{"formula": "FeTe", "sg": "Cmme, #67", "xc": "rev-vdW-DF2", "atomic volume [Å³ per atom]": 21.8, "lab value": "FeTe (P63/mmc): volume 17.67 Å³/atom (diffraction)"}
{"formula": "WMo₃S₆Se₂", "sg": "Pmm2, #25", "xc": "PBE+rVV10L", "calculated minimum direct energy gap [eV]": 1.284}
{"formula": "SrHgBr3", "sg": "R3c", "xc": "PET-MAD-S 1.6 (machine-learned potential)", "remark": "without LO-TO splitting", "highest optical phonon frequency at Γ [cm-1]": 140}
{"formula": "B2 MgAg", "sg": "Pm-3m", "xc": "r2SCAN", "atomic volume [Å³ per atom]": 18.0, "lab value": "volume 18.00 Å³/atom (diffraction)"}
{"formula": "YbTiWO6", "sg": "P4mm", "xc": "PBEsol", "cell parameter a [angstrom]": 3.819, "unit-cell edge length c [angstrom]": 7.789, "ρ [g cm⁻³]": 7.320, "avg. NN distance rNN [angstrom]": 1.945}
{"formula": "HfMn₃Fe₃SiGe₅", "sg": "P2, #3", "xc": "r2SCAN", "density of states N(E) averaged over approximately EF ± 0.4 eV [states/eV per atom]": 0.493, "spin polarization P close to the Fermi level [%]": 3.38, "largest on-site spin moment [μB]": 2.676}
{"formula": "TiVGa5", "sg": "Pmc21", "case": "+1% biaxial strain in the (010) plane", "xc": "PET-OMAD-S (machine-learned potential)", "E_strained − E_unstrained [meV atom⁻¹]": 2.047, "⟨σ∥⟩ (tension positive) [GPa]": 2.107}
{"formula": "NaLi₂F₃", "sg": "I4/mmm, #139", "xc": "HSE06@PBE", "calculated E_gap [eV]": 9.49}
{"formula": "ordered Cd₀.₂Hg₀.₈Te", "sg": "R3m, #160", "xc": "PBEsol", "calculated E_gap [eV]": 0.00, "lab value": "Cd0.2Hg0.8Te (alloy, F-43m): band gap 0.16 eV (298 K, optical absorption)"}
{"formula": "FeAg", "sg": "R3̄m, #166", "case": "(101̄0) in-plane biaxial strain of +1.6%, no out-of-plane cell relaxation", "xc": "PBE", "net magnetic moment μ [Bohr magnetons per atom]": 1.43}
{"formula": "LaAgO₃", "sg": "P6₃cm, #185", "xc": "PBE", "ρ [g cm⁻³]": 6.236, "avg. NN distance rNN [angstrom]": 2.141, "cell parameter a [angstrom]": 6.865, "unit-cell edge length c [angstrom]": 11.54, "average nearest-neighbor distance at the 7-coordinate La site [angstrom]": 2.492}
{"formula": "ZrSSe", "case": "sheet, on the lattice of SnSSe", "xc": "RPBE", "conduction band minimum below the vacuum level [eV]": 5.04}
{"formula": "CdZnTe2", "sg": "P3m1", "xc": "PBE", "lowest zone-centre optic mode frequency (negative when imaginary) [cm-1]": 33.83}
{"formula": "InGaPBi", "sg": "R3m, #160", "xc": "PET-OMat-S (machine-learned potential)", "atomic volume [Å³ per atom]": 29.8}
{"formula": "cubic perovskite CsPbF₃", "case": "[001] axis strained uniaxially by +1%", "xc": "mBJ", "calculated E_gap [eV]": 3.95}
{"formula": "ordered Cd₀.₅Zn₀.₅O", "sg": "Cm, #8", "case": "+2.25% [010]/[100] shear strain", "xc": "r2SCAN", "calculated E_gap [eV]": 0.44}
{"formula": "In2O3", "sg": "P3121", "case": "+1% biaxial strain in the (11-20) plane", "xc": "r2SCAN", "atomic volume [Å³ per atom]": 12.4, "lab value": "unstrained In2O3 (R-3c): volume 12.61 Å³/atom (diffraction)"}
{"formula": "Pb₂HfTiO₆", "sg": "Amm2, #38", "xc": "PBEsol", "harmonic average of the effective mass of holes over crystal directions [m0]": 0.504}
{"formula": "BaSrHfTiO₆", "sg": "P4/nmm, #129", "xc": "PBEsol", "second-order elastic constant C33 [GPa]": 345.8, "second-order elastic constant C44 [GPa]": 99.13}
{"formula": "CrMnSb₂", "sg": "P3̄m1, #164", "xc": "PBE", "net magnetic moment μ [Bohr magnetons per atom]": 1.43}
{"formula": "K2OsCl3Br3", "sg": "Fmm2", "xc": "PBEsol", "atomic volume [Å³ per atom]": 27.4}
{"formula": "Bi₂SeTe₂", "case": "two-dimensional crystal", "xc": "PBE", "lowest zone-centre optic mode frequency (negative when imaginary) [cm-1]": 36.44}
{"formula": "Sn₃Ge₈C", "sg": "Pm, #6", "xc": "PET-OMat-S (machine-learned potential)", "Debye temperature derived from elastic moduli [K]": 276.5}
{"formula": "Y₄HfZrSi₂O₁₄", "sg": "Cm, #8", "xc": "LDA", "formation energy per atom [eV per atom]": -3.66}